DFT results

Compound; Space group; Case; Theory; Remark; Result; expt.
O2Si; Pccn; +3% biaxial strain parallel to (100); HSE06@PBE; -; computed E_gap 7.3 eV; unstrained O2Si (amorphous): band gap = 8.8 eV (photoconductivity threshold taken as the gap)
zinc-blende CdS; F-43m; -3% biaxial strain in the (111) plane; DFT (PBE); without LO-TO splitting; highest Γ-point phonon frequency 233 cm^-1; CdS (F-43m): highest zone-centre phonon = 246 cm⁻¹ (film, 4.1 nm, 100 K, in situ resonant Raman)